DFT results

crystal; space group; system; method; remark; result; expt.
AlGa2Pd4Sc; R-3m; (10-10) surface, 5.1 Å film; r²SCAN; -; surface formation energy 1.27 J m-2; -
Sn4Pb2CaBaO12; P4/mmm; -; GGA-PBEsol; -; volume per atom 13.5 Å3/atom; -
Zn4Sc5La; P4/mmm; (110) surface, 7.0 Å film; MACE-MPA-0 (machine-learned potential); -; surface formation energy 1.11 J m-2; -
PdBaSiGe2; I4mm; arsenic-on-germanium substitution, 1 in 10; GGA-PBEsol; -; DOS within ~0.4 eV of EF 0.344 states/eV per atom; -
Au2YMg; P4/mmm; (110) surface, 7.2 Å film; DFT-LDA; doubtful: it includes the strain energy of another functional's geometry; surface formation energy 1.05 J m-2; -
Ga2In2SeTe3; P3m1; -; r2SCAN50; doubtful; "calculated widest DOS gap near the Fermi level EF 2.185 eV; calculated highest occupied to lowest unoccupied eigenvalue gap 2.185 eV"; -
MoW2SnS8; Pmm2; iodine-on-sulfur substitution (next to 1 Mo and 2 W), 1 in 16; r²SCAN; -; DOS within ~0.4 eV of EF 0.239 states/eV per atom; -
W2NbZrN4; P-6m2; (11-20) surface, 4.4 Å film; GGA-PBEsol; -; vacuum work function 3.99 eV; -
Bi2SnIn2Ca; Pmc2_1; -; GGA-PBEsol; -; "cell parameter a 4.603 Å; lattice parameter b 10.79 Å; unit cell dimension c 7.134 Å; D_calc 7.555 g cm⁻³; mean NN distance 3.135 Å; smallest interatomic separation 3.025 Å"; -
Cu2YLaO4; P-3m1; (11-20) surface, 3.7 Å film; r²SCAN; -; surface formation energy 0.73 J m-2; -
VHf2NaF11; C2/m; chlorine-on-fluorine substitution (site 1 of 5), 1 in 22; GGA-PBEsol; doubtful: two programs disagree under PBEsol; substitutional energy 2.94 eV; -
Rh6SrGe3Si; P-6m2; antimony-on-silicon substitution, 1 in 6; PET-MAD-S 1.6 (machine-learned potential); -; substitutional energy 1.55 eV; -
CoSbP; P2_1/c; -; r²SCAN; -; heat of formation -0.33 eV atom⁻¹; -
B4As3P; P-43m; -; MACE-MPA-0 (machine-learned potential); -; "shear modulus (VRH average) 83.44 GPa; Young's modulus (Voigt–Reuss–Hill average) 215.8 GPa; highest phonon frequency at q = 0 for the cell used in the calculation 570.8 cm^-1; energy relative to the composition-weighted average of BP and BAs in their F-43m forms 2.260 meV per atom; ν (Hill average) 0.293; empirically predicted hardness HV 12.60 GPa"; -
VNb2Se4; C2/m; (010) surface, 5.2 Å film; MACE-MPA-0 (machine-learned potential); not the ground state; surface formation energy 0.71 J m-2; -
CoScBN; P4/nmm; -; GGA-PBEsol; -; DOS within ~0.4 eV of EF 0.364 states/eV per atom; -
CdMg3CsAs3; Pmm2; neutral fluorine at an interstitial site, 32-atom cell, from the pure elements; GGA-PBEsol; -; formation energy -3.14 eV; -
diyttrium carbide; Fd-3m; (001) surface, 10.2 Å film; r²SCAN; -; surface formation energy 0.92 J m-2; -
PdV4S8; I-4m2; neutral oxygen at an interstitial site, 26-atom cell; HSE; -; "DOS within ~0.4 eV of EF 0.174 states/eV per atom; spin polarization around the Fermi energy 52.82 %; total spin magnetic moment of the cell 8.272 μ_B; maximum local spin moment 1.582 μ_B"; -
MnNa2SiSe4; P-4; neutral sodium vacancy defect (site 1 of 3), 32-atom cell; r²SCAN; -; "total spin magnetic moment of the cell 1 μ_B; maximum local spin moment 4.449 μ_B"; -
Ga4NP2As; Cm; selenium-on-phosphorus substitution (site 2 of 2), 1 in 8; MACE-MPA-0 (machine-learned potential); -; substitutional energy -0.15 eV; -
lead iodide; P3m1; two-dimensional structure, 3 layers; HSE; -; calculated VBM–CBM gap 3.08 eV; PbI2 (R-3m): band gap 2.8 eV (film, 2 layers, scanning tunnelling spectroscopy)
In2LaCsBr6; R3; neutral bromine vacancy defect (2-fold site), 30-atom cell; PBE0; -; "calculated widest DOS gap near the Fermi level EF 1.889 eV; calculated highest occupied to lowest unoccupied eigenvalue gap 1.625 eV; total spin magnetic moment of the cell 1 μ_B; maximum local spin moment 0.158 μ_B"; -
CoPd3Si4; Pm; Ga substituting for Si (site 4 of 4), 1 in 16; r²SCAN; -; substitutional energy -0.07 eV; -